hexagonal HoH3O3: theory against experiment

### Lattice constant a
| source | value | notes |
|---|---|---|
| PBEsol | 6.234 Å | calculated |
| measured | 6.24 Å | hexagonal |
| measured | 6.266 Å | - |
| measured | 6.255 Å | hexagonal |

### Lattice constant c
| source | value | notes |
|---|---|---|
| PBEsol | 3.48 Å | calculated |
| measured | 3.545 Å | hexagonal |
| measured | 3.53 Å | hexagonal |
| measured | 3.553 Å | - |

### Net moment
| source | value | notes |
|---|---|---|
| HSE06 | 0.571 μB/atom | calculated |
| mTASK | 0.571 μB/atom | calculated |
| r2SCAN | 0.571 μB/atom | calculated |
| HSE03 | 0.571 μB/atom | calculated |
| PBEsol | 0.571 μB/atom | calculated |
| PBEsol+SOC | 0.554 μB/atom | calculated |
| measured | 1.086 μB | saturation moment per atom, single crystal, along c, saturation magnetization in fields up to 14 kG |